DFT results

With HSE06@PBE, we obtain for InGa2AlO6 (R3) (+3% uniaxial strain along [0001], other dimensions held) a computed smallest direct gap of 4.135 eV. Calculations on Y$_{3}$C$_{2}$Br (#164) (-0.75% isotropic strain within the (0001) plane) with LDA yield a volume of 18.3 Å³ per atom. With PBE+U, we obtain for FeCs$_{2}$S$_{2}$O$_{8}$ (#166) a lattice constant a of 5.485 Å and a lattice constant c of 25.49 Å. Calculations on TiPBr (#156) (-1.5% isotropic strain within the (0001) plane) with PBE yield a computed band gap of 0.96 eV. With PBEsol, we obtain for ordered PbS$_{0.2}$Se$_{0.4}$Te$_{0.4}$ (#160) a computed band gap of 0.36 eV. Calculations on a two-dimensional crystal of ordered MoS$_{0.5}$Se$_{1.5}$ (+1.6% uniaxial strain along the shortest lattice vector) with PET-OMat-S (machine-learned potential) yield an energy relative to the unstrained cell of 2.325 meV/atom and a uniaxial stress, positive in tension of 1.474 N/m. With r2SCAN, we obtain for AlNbTi$_{2}$C$_{2}$ (#156) (under 12 GPa pressure) a density of states within about 0.4 eV of the Fermi level of 0.291 states/eV per atom. Calculations on Zr2TiPtSi4 (Pm) with r2SCAN yield a lattice constant a of 5.037 Å, a lattice constant b of 3.717 Å, a lattice constant c of 7.180 Å, a density of 6.644 g/cm³, a mean distance to the nearest neighbour of 2.493 Å and a β of the conventional cell of 91.09 °. With HSE06, we obtain for cuprite Cu$_{2}$O (uniaxially strained by -3% along [111]) a computed smallest direct gap of 2.042 eV. Experimentally, unstrained Cu2O (Pn-3m) has a band gap of 2.1 eV (direct). With PBE+D3(BJ), we obtain for Nb2SSe2Te (P3m1) (on the lattice of Mo2SSe2Te) a mean distance to the nearest neighbour of 2.561 Å and a mean distance from the Nb site to its 6 nearest neighbours of 2.593 Å. Calculations on AlGaSe$_{3}$ (#8) with HSE06@PBE yield a computed band gap of 1.36 eV. Calculations on LiTlSn₂As₄ (No. 82) (external pressure of 3 GPa) with PBE (remark: doubtful: the gap is so narrow that the bands may be inverted) yield a mean electron mass of 0.03 electron masses. With GFN1-xTB (tight binding), we obtain for AlGa$_{2}$As$_{3}$ (#156) (-2.25% isotropic strain within the (0001) plane) an energy relative to the unstrained cell of 9.402 meV/atom and a mean in-plane stress, positive in tension of -3.045 GPa. Calculations on rhombohedral Sb (#166) (-2% isotropic strain within the (0001) plane) with PBEsol yield a volume of 29.3 Å³ per atom. Experiment gives unstrained Sb (R-3m) a volume of 29.99 Å³/atom (78 K, diffraction). With PET-OMat-S (machine-learned potential), we obtain for ordered In$_{0.5}$Ga$_{0.5}$P$_{0.5}$As$_{0.5}$ (#160) (remark: without LO-TO splitting) a top optical phonon of 326 cm⁻¹. With PBE, we obtain for Ni$_{5}$Pt (#10) a density of states within about 0.2 eV of the Fermi level of 1.667 states/eV per atom, a spin polarisation near the Fermi level of -74.60 % and a largest spin moment on one atom of 0.716 μB.